Calculated properties

MnRhCoSi [F-43m] / PBEsol / lowest optical phonon at the zone centre (negative if imaginary): 226.8 cm⁻¹
MgSi [P21/m] / r²SCAN+D3(BJ) / volume: 18.6 Å³/atom
dhcp palladium / LAK / volume: 16.4 Å³/atom; vs experiment: Pd (Fm-3m): volume = 14.71 Å³/atom (diffraction)
Na2TlBiBr6 [R3] / PBEsol / bulk modulus: 16 GPa